Simulation summary

With r²SCAN+rVV10, we obtain for the (10-1) surface of Ra2CdO3 in #15 (remark: about 0.6 eV less on a face of like energy) a semilocal electron affinity of 1.50 eV and a semilocal ionisation energy of 3.62 eV.
With DFT (r2SCAN), we obtain for Cu2SeS in #160 a density of 5.47 g/cm³, an energy above competing phases of 114 meV/atom, a cohesive energy of 3.45 eV/atom and a states at Fermi level of 0.73 per eV per atom.
With DFT (r2SCAN), we obtain for LiB5C27N4 in #25 a net moment of 0.00 μB/atom.
Calculations on Rb5Mo4AsO16 in #2 with DFT (r2SCAN) yield an energy of formation of -2.14 eV/atom.
Calculations on Ru4AlGe3 in Pmmm with DFT (r2SCAN) yield a bulk modulus of 234 GPa.
Calculations on NiCu6Ge in #123 with hybrid DFT (HSE06) yield a calculated band gap of 0.00 eV.
With DFT (r2SCAN), we obtain for NaTaSe2 in #194 a density of 7.45 g/cm³, an energy above competing phases of 15 meV/atom and a cohesive energy of 4.60 eV/atom.
Calculations on ZrSn2O4 in P21/c with hybrid DFT (HSE06) yield an energy of formation of -2.21 eV/atom.
Calculations on K3SnBS5 in P21/m with r²SCAN+rVV10 yield a net moment of 0.00 μB/atom.
With HSE06+D3, we obtain for CuInTe2 (copper indium telluride) in #122 a calculated band gap of 1.21 eV. Measurements on it find a band gap of 0.97 eV (single crystal, 293 K, absorption edge from transmission and reflection).
With DFT (r2SCAN), we obtain for Zr4C2O in #12 an energy of formation of -1.43 eV/atom.
With DFT (r2SCAN), we obtain for FeRh in P4/nmm an energy of formation of -0.10 eV/atom.
Calculations on TiPt5Si in Cm with DFT (r2SCAN) yield a net moment of 0.00 μB/atom.
Calculations on the (111) surface of Zn4Be3Si3O12 in #218 with DFT (r2SCAN) (remark: may be polar) yield a surface energy of 1.10 J/m2.
Calculations on Ta2FeOsAl2 in #63 with DFT (r2SCAN) yield a shear modulus of 119 GPa and a Young's modulus of 301 GPa.
Calculations on the (101) surface of Li4Sc3Zr7Ir8Cu3Sn6Sb4 in #6 with DFT (r2SCAN) (remark: may be polar) yield a surface energy of 1.61 J/m2.
With HSE06 with spin-orbit coupling where it matters, at 300 K, we obtain for MgCdBe2S4 in #7 (carriers: electrons) a density-of-states mass of the electrons in HSE06 of 0.33 mₑ.
With r²SCAN+rVV10, we obtain for BaIr5Al5 in #129 a density of 11.30 g/cm³, a cohesive energy of 6.26 eV/atom and a states at Fermi level of 0.189 per eV per atom.
Calculations on MgZnGa2Al2Te2Se6 in #35 with r²SCAN+rVV10 yield a volume of 25.8 Å³/atom.
Calculations on LiCuNi2V2O8 in #12 with r²SCAN+rVV10 yield a shear modulus of 59 GPa and a Young's modulus of 154 GPa.
Calculations on Mn2Co2Al7 in C2/m with DFT (r2SCAN) yield a net moment of 0.00 μB/atom.
Calculations on BaPb2S3 in Immm with r²SCAN+rVV10 yield a volume of 28.3 Å³/atom.
Calculations on the (100) surface of Li3Ni2Zn8 in #217 (no spin) with DFT (r2SCAN) yield a surface energy of 1.04 J/m2.
With hybrid DFT (HSE06), we obtain for ZnBeSe2 in #26 a calculated least direct gap of 3.47 eV and a calculated band gap with spin-orbit coupling of 3.37 eV.
Calculations on Ti24S25 in #5 with DFT (r2SCAN) (remark: the magnetic order is undecided) yield a net moment of 0.04 μB/atom.
With DFT (r2SCAN), we obtain for Ba2Pt4CuSb3 in #115 an energy of formation of -0.80 eV/atom.
With hybrid DFT (HSE06), we obtain for monazite-type lanthanum arsenate a calculated least direct gap of 6.51 eV, a calculated band gap with spin-orbit coupling of 6.41 eV, a density of 5.53 g/cm³ and an energy above competing phases of -168 meV/atom.
With r²SCAN+U, we obtain for Cu31AuO48 in #146 an energy of formation of -0.46 eV/atom.
Calculations on Sr23Si8TeO40 in P2 with DFT (r2SCAN) yield a net moment of 0.00 μB/atom.
Calculations on Pt5SnSi in #123 with DFT (r2SCAN) yield an energy of formation of -0.57 eV/atom.
Calculations on the (100) surface of Bi2Ti4O11 in C2/c with band alignment in G0W0 (on r²SCAN's bands) yield an ionisation energy by G0W0 at the most stable face of 7.15 eV and an electron affinity by G0W0 of 3.33 eV.
Calculations on wurtzite BeSe in P63mc with a calculation of effective masses (r²SCAN on HSE06's structure, without spin-orbit coupling) yield an electron mass in the lightest direction of 0.29 mₑ, an electron mass in the heaviest direction of 0.48 mₑ, a density-of-states mass of the electrons of 0.67 mₑ, an electrons' distance to the next band at their edge of 4.82 eV, an electrons' least distance to the next band, among the states near their edge of 3.85 eV and a distance from the electrons' edge to the other spin's of 0.00 eV.